{"compound": "NiAs-type RhBi", "space_group": "P63/mmc", "system": "(10-11) surface, another cut", "method": "DFT (r2SCAN)", "surface energy γ [J/m²]": 1.07}
{"compound": "NpOF3", "space_group": "R3m", "method": "r²SCAN+D4", "formation enthalpy [eV/atom]": -3.57}
{"compound": "Nd(OH)3·H2O", "space_group": "P2_1/m", "method": "DFT (r2SCAN)", "formation enthalpy [eV/atom]": -1.72}
{"compound": "V3Cr2OsSi2", "space_group": "C2", "method": "DFT (r2SCAN)", "maximum local moment m_max [Bohr magnetons]": 0.91, "spontaneous magnetization [T]": 0.08, "absolute value of the spin polarization at EF [%]": 4}
{"compound": "KCoAsO4", "space_group": "R-3", "method": "DFT (r2SCAN)", "remark": "the magnetic order is undecided", "maximum local moment m_max [Bohr magnetons]": 2.57, "spontaneous magnetization [T]": 0.33, "experimental value": "saturation moment per atom 0.3143 μB (powder, in a saturating field, 2 K, SQUID magnetisation)"}
{"compound": "CeRhTl5", "space_group": "P4/mmm", "method": "DFT (r2SCAN)", "formation enthalpy [eV/atom]": -0.26}
{"compound": "monoclinic BiMnO3", "space_group": "C2/c", "method": "r²SCAN+U", "calculated Eg (direct) [eV]": 0.36, "experimental value": "band gap 0.9 eV (monoclinic distorted perovskite, powder, soft X-ray emission and absorption)"}
{"compound": "CuIrF7", "space_group": "C2/m", "method": "DFT (r2SCAN)", "maximum local moment m_max [Bohr magnetons]": 0.82, "spontaneous magnetization [T]": 0.00, "energy advantage of parallel spin alignment over the best alternative arrangement [meV per magnetic atom]": -10}
{"compound": "Li3AlS3", "space_group": "C2", "method": "r²SCAN+rVV10", "formation enthalpy [eV/atom]": -1.45}
{"compound": "Ba3In2W2O12", "space_group": "P-4m2", "method": "hybrid DFT (HSE06)", "calculated VBM–CBM gap [eV]": 4.51}
{"compound": "YZn2", "space_group": "P6/mmm", "method": "DFT (r2SCAN)", "net spin moment [Bohr magnetons per atom]": 0.00}
{"compound": "orthorhombic LiO2", "method": "hybrid DFT (HSE06)", "calculated Eg (direct) [eV]": 2.39}
{"compound": "α-ZrNI", "space_group": "Pmmn", "method": "vdW-DF3-opt2", "ρ_calc [g/cm^3]": 5.34, "ΔE vs. competing phases [meV per atom]": -116, "experimental value": "density 5.31 g/cm³ (FeOCl type, X-ray density, X-ray powder diffraction)"}
{"compound": "CsCrWCl6", "space_group": "Cm", "method": "hybrid DFT (HSE06)", "net spin moment [Bohr magnetons per atom]": 0.00}
{"compound": "Cs7Cu2Cl11", "space_group": "Pmm2", "method": "r²SCAN+rVV10", "calculated VBM–CBM gap [eV]": 0.45}
{"compound": "La6CNI3", "space_group": "C2", "method": "r²SCAN+rVV10", "net spin moment [Bohr magnetons per atom]": 0.00}